Simulation summary

SevenNet-l3i5 (machine-learned potential) predicts that InGa2Bi3 (P3m1) (+0.8% biaxial strain in the (0001) plane) has a volume per atom of 35.9 Å³/atom. DFT (PBE) predicts that alpha-zinc orthovanadate (+1.6% biaxial strain in the (100) plane) has a volume per atom of 11.8 Å³/atom. RPBE predicts that PbSiCSe (R3m) (at 2 GPa) has a volume per atom of 24.1 Å³/atom. PET-OMAD-S (machine-learned potential) predicts that PbBi (P4/mmm) has a volume per atom of 30.2 Å³/atom. DFT (PBEsol) gives Ta3Nb3CN2 (P3m1) (-0.75% biaxial strain in the (0001) plane) a volume per atom of 13.3 Å³/atom. PET-OMat-S (machine-learned potential) predicts that Se (selenium) (Pmma) (+0.75% biaxial strain in the (010) plane) (remark: doubtful: it relaxed to a cell whose proportions differ from the given one's by over 8%) has a volume per atom of 26.1 Å³/atom. In the lab, unstrained Se (P21/c) shows a volume of 28.47 Å³/atom (173 K, diffraction). DFT (r2SCAN) gives ThAu (Cmcm) (+1.5% biaxial strain in the (001) plane) a volume per atom of 26.4 Å³/atom. DFT (PBE) gives InGa3N3Sb (Pmm2) a volume per atom of 16.1 Å³/atom.